Relaxed structures from a DFT study of Nb on Y's site in Y2O3 (Ia-3)

They can include metastable forms and reference structures, such as a clean host or a free molecule. Learned potentials proposed many of the starting structures, and made any amorphous part.

A periodic cell (NbO48Y31, charge -3, net moment 1 μB), relaxed in HSE06:
80
Lattice="0 0 -10.6087 0 10.6087 0 10.6087 0 0" pbc="T T T"
Nb 0.182 0.142 -10.47
Y 2.533 2.874 -10.476
Y 7.913 7.7 -10.518
Y 5.414 10.523 -10.533
O 3.977 1.379 -9.636
O 6.797 3.919 -9.579
O 1.491 6.683 -9.583
O 9.289 9.268 -9.629
O 9.469 1.497 -9.223
O 0.961 3.945 -9.206
O 6.286 6.693 -9.223
O 4.196 9.13 -9.233
O 6.713 1.102 -9.102
O 3.896 4.237 -9.109
O 9.199 6.375 -9.12
O 1.409 9.456 -9.075
Y 5.318 2.646 -8.324
Y 0.011 7.968 -8.326
Y 2.901 0.121 -8.091
Y 8.289 10.518 -8.06
Y 2.297 5.308 -7.963
Y 7.608 5.295 -7.966
Y 0.112 2.503 -7.722
Y 5.37 8.053 -7.672
O 9.233 4.267 -6.8
O 3.937 6.349 -6.804
O 1.405 0.965 -6.662
O 4.257 1.515 -6.696
O 6.361 3.819 -6.684
O 1.055 6.78 -6.679
O 9.561 9.084 -6.687
O 6.703 9.617 -6.695
O 9.142 1.353 -6.354
O 6.807 6.698 -6.352
O 1.513 3.899 -6.35
O 3.832 9.23 -6.336
Y 5.289 0 -5.315
Y 2.65 2.282 -5.296
Y 7.998 2.983 -5.34
Y 0.004 5.276 -5.324
Y 5.306 5.31 -5.323
Y 2.676 7.615 -5.327
Y 7.955 8.311 -5.301
Y 10.597 10.597 -5.299
O 6.814 1.386 -4.257
O 3.826 3.92 -4.26
O 9.128 6.677 -4.257
O 1.491 9.203 -4.25
O 1.028 1.481 -3.924
O 9.571 3.808 -3.926
O 4.266 6.781 -3.928
O 6.344 9.115 -3.924
O 3.931 1.051 -3.807
O 6.693 4.266 -3.818
O 1.384 6.333 -3.802
O 9.233 9.541 -3.807
Y 5.316 2.64 -2.981
Y 0.01 7.968 -2.963
Y 7.653 0.008 -2.64
Y 2.996 5.266 -2.624
Y 8.304 5.32 -2.64
Y 2.312 10.592 -2.632
Y 0.011 2.624 -2.284
Y 5.312 7.948 -2.312
O 9.273 1.056 -1.472
O 1.366 4.261 -1.462
O 6.676 6.344 -1.478
O 3.961 9.539 -1.494
O 6.389 1.463 -1.387
O 4.267 3.79 -1.392
O 9.549 6.819 -1.38
O 1.073 9.146 -1.366
O 1.556 1.403 -1.174
O 9.11 3.943 -1.054
O 3.803 6.668 -1.054
O 6.835 9.208 -1.138
Y 7.987 2.29 -0.005
Y 5.279 5.265 -0.008
Y 10.593 5.337 -0.009
Y 2.632 8.323 -0.003

A periodic cell (NbO48Y31, charge -3, net moment 1 μB), relaxed in DD-RSH-CAM:
80
Lattice="0 0 -10.6087 0 10.6087 0 10.6087 0 0" pbc="T T T"
Nb 0.152 0.118 -10.493
Y 2.54 2.881 -10.483
Y 7.912 7.697 -10.516
Y 5.41 10.525 -10.533
O 3.976 1.376 -9.631
O 6.791 3.915 -9.572
O 1.487 6.685 -9.576
O 9.279 9.248 -9.608
O 9.467 1.497 -9.215
O 0.962 3.946 -9.209
O 6.288 6.684 -9.22
O 4.194 9.133 -9.23
O 6.713 1.107 -9.109
O 3.893 4.233 -9.119
O 9.197 6.377 -9.128
O 1.416 9.456 -9.081
Y 5.315 2.644 -8.327
Y 0.012 7.973 -8.329
Y 2.907 0.114 -8.083
Y 8.286 10.523 -8.058
Y 2.293 5.303 -7.961
Y 7.607 5.3 -7.966
Y 0.11 2.509 -7.716
Y 5.375 8.054 -7.673
O 9.222 4.271 -6.785
O 3.929 6.347 -6.794
O 1.404 0.964 -6.66
O 4.255 1.504 -6.699
O 6.364 3.825 -6.689
O 1.06 6.773 -6.684
O 9.56 9.096 -6.688
O 6.706 9.616 -6.686
O 1.501 3.895 -6.351
O 6.795 6.701 -6.354
O 9.152 1.365 -6.349
O 3.847 9.218 -6.333
Y 2.65 2.279 -5.299
Y 7.998 2.989 -5.333
Y -0.001 5.281 -5.326
Y 5.301 5.306 -5.325
Y 2.674 7.611 -5.324
Y 7.959 8.312 -5.305
Y 5.29 10.604 -5.312
Y 10.598 10.602 -5.298
O 6.805 1.389 -4.253
O 3.83 3.914 -4.256
O 9.131 6.682 -4.252
O 1.484 9.203 -4.249
O 1.035 1.477 -3.92
O 9.571 3.818 -3.922
O 4.266 6.773 -3.926
O 6.351 9.117 -3.921
O 3.927 1.053 -3.815
O 6.695 4.265 -3.826
O 1.388 6.334 -3.811
O 9.23 9.54 -3.814
Y 5.316 2.639 -2.984
Y 0.013 7.966 -2.969
Y 7.646 0.008 -2.641
Y 3.001 5.271 -2.624
Y 8.308 5.318 -2.638
Y 2.31 10.594 -2.628
Y 0.013 2.628 -2.283
Y 5.312 7.95 -2.309
O 9.255 1.084 -1.486
O 1.373 4.261 -1.458
O 6.68 6.349 -1.475
O 3.961 9.536 -1.487
O 6.391 1.457 -1.387
O 4.274 3.805 -1.401
O 9.552 6.808 -1.388
O 1.097 9.133 -1.381
O 1.551 1.409 -1.171
O 9.119 3.945 -1.053
O 3.815 6.67 -1.055
O 6.827 9.207 -1.139
Y 7.989 2.291 -0.005
Y 5.286 5.266 -0.009
Y 10.597 5.338 -0.009
Y 2.635 8.322 -0.003

A periodic cell (NbO48Y31, charge -4, net moment 2 μB), relaxed in DD-RSH-CAM with forces of up to 0.11 eV/Å left:
80
Lattice="0 0 -10.6087 0 10.6087 0 10.6087 0 0" pbc="T T T"
Nb 0.149 0.167 -10.472
Y 2.514 2.874 -10.482
Y 7.91 7.694 -10.518
Y 5.389 10.51 -10.535
O 3.971 1.374 -9.636
O 6.794 3.91 -9.562
O 9.27 9.27 -9.615
O 1.496 6.697 -9.503
O 9.426 1.517 -9.204
O 0.958 3.967 -9.228
O 6.297 6.681 -9.21
O 4.174 9.119 -9.244
O 6.698 1.103 -9.113
O 3.889 4.223 -9.114
O 9.2 6.393 -9.132
O 1.394 9.454 -9.11
Y 5.306 2.644 -8.324
Y 0.002 7.973 -8.327
Y 2.884 0.102 -8.114
Y 8.274 10.524 -8.057
Y 2.287 5.303 -7.963
Y 7.609 5.297 -7.968
Y 0.11 2.502 -7.736
Y 5.362 8.055 -7.679
O 9.209 4.251 -6.805
O 3.927 6.346 -6.794
O 1.397 0.95 -6.659
O 4.244 1.503 -6.704
O 6.348 3.827 -6.685
O 1.039 6.774 -6.696
O 9.548 9.092 -6.684
O 6.699 9.617 -6.68
O 1.48 3.879 -6.375
O 9.14 1.358 -6.344
O 6.801 6.704 -6.346
O 3.835 9.225 -6.349
Y 2.642 2.29 -5.301
Y 7.981 2.986 -5.339
Y 5.282 5.311 -5.311
Y 10.595 5.277 -5.343
Y 2.662 7.599 -5.339
Y 7.965 8.315 -5.277
Y 5.277 10.604 -5.311
Y 10.584 10.584 -5.284
O 6.788 1.395 -4.256
O 3.81 3.929 -4.266
O 9.141 6.676 -4.251
O 1.489 9.184 -4.241
O 1.022 1.474 -3.928
O 9.552 3.806 -3.936
O 1.391 6.281 -3.932
O 4.251 6.794 -3.913
O 6.344 9.126 -3.918
O 3.915 1.063 -3.822
O 6.68 4.268 -3.824
O 9.224 9.549 -3.799
Y 5.279 2.666 -2.986
Y 0.089 7.905 -2.905
Y 7.636 0.01 -2.641
Y 8.295 5.328 -2.641
Y 2.932 5.362 -2.559
Y 2.293 10.603 -2.637
Y 10.604 2.625 -2.284
Y 5.31 7.947 -2.297
O 9.239 1.084 -1.473
O 1.373 4.187 -1.471
O 6.676 6.34 -1.476
O 3.932 9.534 -1.507
O 6.369 1.47 -1.393
O 4.251 3.818 -1.393
O 9.459 6.843 -1.39
O 1.01 9.281 -1.355
O 1.542 1.411 -1.178
O 9.118 3.961 -1.072
O 6.815 9.212 -1.136
O 3.911 6.684 -1.001
Y 0.059 5.419 -0.088
Y 2.556 8.28 -0.086
Y 7.976 2.306 -0.016
Y 5.291 5.263 -0.008

A periodic cell (NbO48Y31, charge -3, net moment 3 μB), relaxed in DD-RSH-CAM:
80
Lattice="0 0 -10.6087 0 10.6087 0 10.6087 0 0" pbc="T T T"
Nb 0.141 0.105 -10.506
Y 2.544 2.882 -10.485
Y 7.911 7.695 -10.517
Y 5.412 10.523 -10.529
O 3.975 1.375 -9.631
O 6.791 3.915 -9.574
O 1.485 6.687 -9.578
O 9.273 9.251 -9.599
O 9.47 1.492 -9.219
O 0.962 3.945 -9.21
O 6.287 6.684 -9.218
O 4.193 9.133 -9.229
O 6.715 1.108 -9.111
O 3.893 4.234 -9.117
O 9.197 6.377 -9.125
O 1.415 9.46 -9.087
Y 5.316 2.643 -8.329
Y 0.014 7.975 -8.329
Y 2.908 0.112 -8.08
Y 8.286 10.524 -8.054
Y 2.291 5.304 -7.965
Y 7.604 5.296 -7.966
Y 0.103 2.512 -7.713
Y 5.367 8.051 -7.666
O 9.223 4.276 -6.786
O 3.929 6.342 -6.793
O 1.401 0.965 -6.66
O 4.255 1.506 -6.698
O 6.362 3.826 -6.687
O 1.06 6.774 -6.682
O 9.559 9.094 -6.686
O 6.703 9.613 -6.685
O 1.505 3.895 -6.352
O 6.802 6.703 -6.356
O 9.148 1.363 -6.349
O 3.843 9.219 -6.329
Y 2.649 2.277 -5.298
Y 7.999 2.992 -5.337
Y 0.004 5.277 -5.325
Y 5.309 5.313 -5.322
Y 2.678 7.609 -5.324
Y 7.955 8.315 -5.299
Y 5.287 10.604 -5.312
Y 10.594 10.603 -5.297
O 6.804 1.391 -4.259
O 3.834 3.916 -4.26
O 9.135 6.682 -4.254
O 1.484 9.202 -4.252
O 1.034 1.474 -3.919
O 9.57 3.82 -3.924
O 4.266 6.774 -3.924
O 6.349 9.121 -3.919
O 3.929 1.054 -3.812
O 6.699 4.267 -3.825
O 1.391 6.332 -3.811
O 9.231 9.54 -3.81
Y 5.32 2.641 -2.987
Y 0.015 7.965 -2.971
Y 7.645 0.011 -2.643
Y 3.005 5.268 -2.624
Y 8.309 5.322 -2.639
Y 2.309 10.593 -2.628
Y 0.013 2.63 -2.286
Y 5.313 7.95 -2.308
O 9.256 1.084 -1.489
O 1.373 4.261 -1.459
O 6.681 6.349 -1.473
O 3.961 9.537 -1.486
O 6.389 1.457 -1.388
O 4.278 3.802 -1.403
O 9.552 6.814 -1.386
O 1.099 9.13 -1.382
O 1.546 1.407 -1.169
O 9.12 3.945 -1.054
O 3.816 6.668 -1.056
O 6.83 9.208 -1.141
Y 7.989 2.29 -0.006
Y 5.285 5.264 -0.008
Y 10.597 5.34 -0.009
Y 2.637 8.32 -0.002
